Calculated properties

With GGA-PBEsol, we obtain for Fe5Ni intermetallic (space group C2/m) (+2.4% strain along the [010] axis, no transverse cell relaxation) a net spin moment of 2.2 Bohr magnetons per atom.
With GGA-PBE, we obtain for ordered W0.8Mo0.2N (space group Cm) a minimum distance from W to its nearest neighbors of 2.151 Å and a longest W–X distance (X = first-shell neighbor) of 2.219 Å.
Calculations on YMn3Ta3Ge6 (space group P6mm) with PET-OMat-S (machine-learned potential) yield a cell volume per atom of 17 Å³/atom.
Calculations on ordered Ga0.5Al0.5N (space group R3m) with GLLB-SC yield a reciprocal of the direction-averaged inverse hole effective mass of 0.481 mₑ.
With GGA-PBEsol, we obtain for ordered In1.5Al0.5O3 (space group R3) (-0.75% uniaxial deformation along [1-100]) a length of lattice vector a of 5.311 Å, a unit cell dimension c of 14.10 Å, a ρ of 6.727 g cm⁻³, an average distance from each atom to its closest neighbor of 1.993 Å, a minimum distance from Al to its nearest neighbors of 1.912 Å and a longest Al–X distance (X = first-shell neighbor) of 1.984 Å.
As measured, In0.5Ga0.5N (alloy, wurtzite, P63mc) has a band gap of 1.75 eV (film, 295 K, optical absorption). With GGA-PBEsol, we obtain for GaInN2 (space group R-3m) (-3.6% biaxial strain in the (0001) plane, other dimensions held) a calculated band-gap energy of 0.8 eV.
As measured, Fe (Fm-3m) has a volume of 11.58 Å³/atom (diffraction). Calculations on fcc Fe (space group Fm-3m) with r²SCAN (remark: not the ground state; doubtful) yield a cell volume per atom of 12 Å³/atom.
Calculations on AuCu3-type ScIn3 with GGA-PBE yield an electronic density of states near the Fermi level (within about 0.2 eV) of 0.523 states/eV per atom.
With SevenNet-0 (machine-learned potential), we obtain for TaNbO4 (space group P21/c) (remark: without LO-TO splitting) a highest-frequency Γ mode without LO–TO splitting of 602 cm⁻¹.
In the lab, unstrained TiO2 (rutile, P42/mnm) shows a smallest direct gap of 3.2 eV. Calculations on rutile titanium dioxide (+0.75% (001) biaxial strain) with GGA-PBE yield a calculated smallest valence-to-conduction band gap at the same k-point of 1.841 eV.
Calculations on BaRu2 intermetallic (space group P6/mmm) with GGA-PBE yield an in-plane ρλ product of 11.49 10⁻¹⁶ Ω m² and a bulk resistivity × MFP, c direction of 24.85 10⁻¹⁶ Ω m².
Calculations on the lanthanum tantalum oxide LaTa3O9 (space group C2/m) (+2% uniaxial deformation along [010]) with GGA-PBEsol (remark: doubtful) yield a reciprocal of the direction-averaged inverse hole effective mass of 1.623 mₑ.
With LDA, we obtain for PtP2 (space group P-3m1) (remark: doubtful) a mean carrier speed at the Fermi energy of 9.143 10⁵ m/s.
With GGA-PBEsol, we obtain for Fe3Co2Pd (space group P4/mmm) a net spin moment of 2.0 Bohr magnetons per atom.
Calculations on MgZnSSe (space group P3m1) with GGA-PBEsol yield a reciprocal of the direction-averaged inverse hole effective mass of 0.392 mₑ.
Calculations on the gold aluminum chromium sulfide AuAlCr4S8 (space group F-43m) (ferromagnetic) with HSE yield a maximum local spin moment of 3.082 μB.
Calculations on PbHgS2 (space group P3m1) with mBJ yield an effective mass of electrons of 0.30 mₑ.
With PW91, we obtain for W2Co2CS (space group Pmn2_1) an electronic density of states near the Fermi level (within about 0.4 eV) of 0.633 states/eV per atom.
Calculations on RuRhAl2 intermetallic (space group Fm-3m) with GGA-PBE yield an electronic density of states near the Fermi level (within about 0.2 eV) of 0.289 states/eV per atom and a mean carrier speed at the Fermi energy of 7.957 10⁵ m/s.
Calculations on the potassium lutetium silver iodide K2LuAgI6 (space group Fm-3m) with GGA-PBEsol yield a ρ of 4.631 g cm⁻³, an average distance from each atom to its closest neighbor of 3.169 Å, a length of lattice vector a of 11.72 Å and a mean Ag-site bond distance (CN = 6) of 2.936 Å.
Calculations on ZrNbMo2Si4 (space group Pmmm) (on the lattice of ZrNbTi2Si4) with LDA yield an electronic density of states near the Fermi level (within about 0.2 eV) of 0.708 states/eV per atom.
With GGA-PBEsol, we obtain for the yttrium scandium titanium oxide YScTi2O7 (space group C2) (-2% uniaxial deformation along [100]) (remark: doubtful) an effective mass of electrons of 3.74 mₑ.
With GGA-PBE, we obtain for Rb2SrPbBr6 (space group P21/c) (-3.6% uniaxial strain along [100], other dimensions held) an average distance from each atom to its closest neighbor of 3.104 Å, a minimum distance from Rb to its nearest neighbors of 3.405 Å and a longest Rb–X distance (X = first-shell neighbor) of 4.102 Å.
With r2SCAN+D3(BJ), we obtain for H12CuPbN2O6 (space group P-1) a formation energy per atom of -0.8 eV/atom.